{"formula": "Ba₃GeS₅", "sg": "Pnma, No. 62", "xc": "r2SCANh", "lattice constant a [Å]": 12.099, "lattice constant b [Å]": 9.586, "lattice constant c [Å]": 8.669, "lab value": "a = 12.053, b = 9.55, c = 8.598 Å (296 K, diffraction, on the paper's own axes)"}